Simulation summary

magnesium metastannate (P21/m), +3% equibiaxial strain in (001) by DFT (r2SCAN) → calculated band gap 2.25 eV; vs measured: MgSnO3 (phase not stated): optical gap 3.38 eV (film, direct allowed, spray-deposited from 1:1 Mg:Sn solution, annealed at 500 C, Tauc plot)
HfSnS2Te2 (P3m1), +3% uniaxial strain along [11-20] by MS-B86bl → density of states within about 0.2 eV of the Fermi level 0.184 states/eV per atom
GaPd2La (P63/mmc) by DFT-PBEsol → phonon-limited resistivity at 300 K 20.3 μΩ cm
Sn2GeSTe2 (P3m1) by DFT-PBEsol → bulk modulus 43 GPa
calcium astatide (P-3m1) by rVV10 → calculated band gap 2.65 eV
NiFe2Mo (P4/mmm), at 2.5 GPa by DFT-PBEsol (remark: without LO-TO splitting) → top optical phonon 265 cm-1
CN2OS2 (P212121) by PBEsol+D3 (remark: doubtful: it relaxed to a cell whose proportions differ from the given one's by over 8%) → mean electron mass 1.92 m_e
barium zincate (Cmcm) by DFT (r2SCAN) → volume 15.5 Å³/atom; vs measured: BaZnO2 (P3121): volume 17.00 Å³/atom (diffraction)
ordered Mg0.5Zn0.5O (C2/m) by DFT (r2SCAN) → mean lattice thermal conductivity at 300 K 9.862 W/(m K), mean lattice thermal conductivity at 300 K with a single isotope of each element 10.03 W/(m K)
PtSi (Cmcm) by LAK (remark: doubtful: it includes the strain energy of another functional's geometry) → energy of formation -0.58 eV/atom; vs measured: PtSi (Pnma): formation enthalpy -120 kJ/mol, or -0.62 eV/atom (298.15 K)
Al4PAs2Sb (R3m) by DFT-PBEsol → transverse speed of sound in a polycrystal 3.218 km/s, elastic Debye temperature 370.9 K
Zn2Mg2S3Se (P3m1) by MS1 (remark: doubtful: it includes the strain energy of another functional's geometry) → energy of formation -1.10 eV/atom
Lu2MgN (P63/mmc) by DFT (r2SCAN) → density 8.022 g/cm³, mean distance to the nearest neighbour 2.604 Å, lattice constant a 3.379 Å, lattice constant c 16.25 Å, mean distance from the Lu site to its 3 nearest neighbours 2.346 Å
hexagonal vanadium disilicide by RPA@r2SCAN → energy of formation -0.40 eV/atom; vs measured: formation enthalpy -30 kcal/mol (298 K)
Cd2Si2BiAs3 (C2) by optB88-vdW (remark: doubtful: it includes the strain energy of another functional's geometry) → energy of formation 0.02 eV/atom
Ag4PdSc (F-43m) by hybrid DFT (HSE06) → lowest optical phonon at the zone centre (negative if imaginary) -25.85 cm⁻¹
KF (Fm-3m), -0.8% biaxial strain in the (111) plane by SCAN → volume 18.4 Å³/atom; vs measured: unstrained KF (Fm-3m): volume 19.11 Å³/atom (diffraction)
TiZrHfS6 (P312) by r2SCAN+D3(BJ) → density 4.395 g/cm³, mean distance to the nearest neighbour 2.467 Å, lattice constant a 6.190 Å, lattice constant c 5.807 Å, mean distance from the S site to its 3 nearest neighbours 2.509 Å
tantalum diselenide (R-3m), -0.75% uniaxial strain parallel to [11-20] by r2SCAN+D3(BJ) → lattice constant c 19.25 Å, density 8.420 g/cm³, mean distance to the nearest neighbour 2.587 Å, shortest distance from Se to its first shell of neighbours 2.587 Å, longest distance from Se to its first shell of neighbours 2.591 Å, mean transverse strain 0.129 %; vs measured: unstrained TaSe2 (3R, R-3m): a = 3.428, c = 19.1 Å (phase reported at Ta excess x 0.03-0.25); unstrained TaSe2 (CdCl2 type, R-3m): density 8.593 g/cm³ (powder, X-ray density)
ordered Sc0.5Ga0.5N (C2/m), constrained to the ScInN2 lattice by DD-r2SCANH → calculated smallest direct gap 1.811 eV
SrBaTe2O6 (R-3) by MACE-MPA-0+D3(BJ) (machine-learned potential) → energy of formation -2.07 eV/atom
Y3MgC (Pm-3m) by AM05 → volume 24.0 Å³/atom
InGaNAs (Pmn21), -3% equibiaxial strain in (001) by DFT-PBEsol → volume 18.1 Å³/atom
Zr3BN (R-3), constrained to the Zr3CN lattice by DFT-PBEsol → density of states within about 0.2 eV of the Fermi level 0.648 states/eV per atom